{"formula": "B1 CrN", "xc": "DFT-PBEsol", "remark": "not the ground state", "mean Fermi velocity [10⁵ m/s]": 2.507, "spin polarisation near the Fermi level [%]": 55.55, "largest spin moment on one atom [μB]": 1.830, "experiment": "ordered moment 2.4 μB (for Cr, in the orthorhombic phase below the Néel point, by neutron diffraction)"}
{"formula": "L21 MnFe2Al", "case": "fixed VFe2Al cell", "xc": "DFT-PBE", "mean Fermi velocity [10⁵ m/s]": 1.351, "largest spin moment on one atom [μB]": 2.372}
{"formula": "TlScTe2", "sg": "P4/mmm", "xc": "DFT (LDA)", "mean Fermi velocity [10⁵ m/s]": 3.664}
{"formula": "orthorhombic ordered Zr0.5Ti0.5Si", "sg": "Cmmm", "xc": "LDA (VWN)", "remark": "doubtful", "mean Fermi velocity [10⁵ m/s]": 3.773}